Computed values

tetragonal SnPbGeSi (P4̄m2, No. 115) (superlattice period 2 + 2) was studied in PBEsol (remark: doubtful: the k-mesh, or the interpolation on it, may be too coarse), where its near-Fermi-level density of states (DOS, window half-width ≈ 0.4 eV) equals 0.100 states/eV per atom. Within LDA, trigonal ordered Zr₀.₅Ti₀.₅Se₂ (P3̄m1, No. 164) (superlattice period 2 + 2) is found to have a near-Fermi-level density of states (DOS, window half-width ≈ 0.4 eV) of 0.291 states/eV per atom. trigonal HfMoCN (P3̄m1, No. 164) (superlattice period 4 + 4) was studied in PBE, where its near-Fermi-level density of states (DOS, window half-width ≈ 0.4 eV) equals 0.550 states/eV per atom. trigonal MnSnNP (P3m1, No. 156) was studied in PBE, where its near-Fermi-level density of states (DOS, window half-width ≈ 0.4 eV) equals 0.492 states/eV per atom, its near-EF spin polarization equals -20.22 % and its maximum spin magnetic moment on a single atom equals 1.803 μB. hexagonal TaWS₄ (P6̄m2, No. 187) was studied in rev-vdW-DF2, where its near-Fermi-level density of states (DOS, window half-width ≈ 0.4 eV) equals 0.332 states/eV per atom. tetragonal ZrNbN₂ (P4/mmm, No. 123) was studied in WC, where its near-Fermi-level density of states (DOS, window half-width ≈ 0.4 eV) equals 0.447 states/eV per atom. cubic Ba₂TaSnO₆ (Fm3̄m, No. 225) (superlattice period 1 + 1) was studied in LDA, where its near-Fermi-level density of states (DOS, window half-width ≈ 0.4 eV) equals 0.174 states/eV per atom. Within PBEsol, orthorhombic ZnPb₄ (Ccce, No. 68) (remark: doubtful) is found to have a near-Fermi-level density of states (DOS, window half-width ≈ 0.4 eV) of 0.441 states/eV per atom. tetragonal LaCo₂Ge₂ (I4/mmm, No. 139) was studied in LDA+SOC, where its near-Fermi-level density of states (DOS, window half-width ≈ 0.4 eV) equals 0.887 states/eV per atom. fcc Ir was studied in LDA, where its near-Fermi-level density of states (DOS, window half-width ≈ 0.4 eV) equals 0.904 states/eV per atom, its direction-averaged Drude plasma frequency equals 10.97 eV and its directionally averaged resistivity–mean free path product equals 3.610 10⁻¹⁶ Ω m². In the lab, Ir (Fm-3m) shows a product of resistivity and mean free path of 3.8 10⁻¹⁶ Ω m² (film, 295 K, by Fuchs' model, Fuchs-Sondheimer fit of resistivity against thickness). tetragonal NiPdAgSn (P4/nmm, No. 129) (superlattice period 1 + 1) was studied in r2SCAN, where its near-Fermi-level density of states (DOS, window half-width ≈ 0.4 eV) equals 0.445 states/eV per atom. Within PBEsol, trigonal GaSbAl₂N₂As₂ (P3m1, No. 156) (superlattice period 2 + 2) is found to have a near-Fermi-level density of states (DOS, window half-width ≈ 0.4 eV) of 0.120 states/eV per atom. orthorhombic HfVAl₂Sb₂ (F222, No. 22) was studied in LDA, where its near-Fermi-level density of states (DOS, window half-width ≈ 0.4 eV) equals 0.482 states/eV per atom. CoIrNi2Cu4 (Pm) (1 + 1 superlattice) was studied in r2SCAN, where its near-Fermi-level density of states (DOS, window half-width ≈ 0.4 eV) equals 0.782 states/eV per atom, its near-EF spin polarization equals -44.89 % and its maximum spin magnetic moment on a single atom equals 1.935 μB. Within WC, MoSiC2 (P63mc) is found to have a near-Fermi-level density of states (DOS, window half-width ≈ 0.4 eV) of 0.432 states/eV per atom. orthorhombic CoNiB₂ (Amm2, No. 38) was studied in LDA, where its near-Fermi-level density of states (DOS, window half-width ≈ 0.4 eV) equals 0.462 states/eV per atom. Ti₂AlC MAX phase (P6₃/mmc, No. 194) was studied in PBE, where its near-Fermi-level density of states (DOS, window half-width ≈ 0.4 eV) equals 0.406 states/eV per atom. orthorhombic ZrWGe₂Si₂ (Amm2, No. 38) was studied in PBE, where its near-Fermi-level density of states (DOS, window half-width ≈ 0.4 eV) equals 0.365 states/eV per atom. monoclinic PtPdTe₂S₂ (Pm, No. 6) was studied in PBEsol, where its near-Fermi-level density of states (DOS, window half-width ≈ 0.4 eV) equals 0.351 states/eV per atom. Within PBE, trigonal Ti₄Ta₂AlCrC₄ (P3̄m1, No. 164) (superlattice period 2 + 2) is found to have a near-Fermi-level density of states (DOS, window half-width ≈ 0.4 eV) of 0.426 states/eV per atom, a near-EF spin polarization of 6.86 % and a maximum spin magnetic moment on a single atom of 2.619 μB. hexagonal Hf₃O (P6₃22, No. 182) was studied in PBE, where its near-Fermi-level density of states (DOS, window half-width ≈ 0.4 eV) equals 0.540 states/eV per atom. Within PBEsol, C15 MgZn₂ (Fd3̄m, No. 227) is found to have a near-Fermi-level density of states (DOS, window half-width ≈ 0.4 eV) of 0.262 states/eV per atom. trigonal HfZrSeTe₃ (P3m1, No. 156) (superlattice period 2 + 2) was studied in PBE+D3(BJ), where its near-Fermi-level density of states (DOS, window half-width ≈ 0.4 eV) equals 0.296 states/eV per atom. hexagonal TaWSe₂S₂ (P6̄m2, No. 187) (superlattice period 2 + 2) was studied in r²SCAN+rVV10 (remark: doubtful), where its near-Fermi-level density of states (DOS, window half-width ≈ 0.4 eV) equals 0.363 states/eV per atom.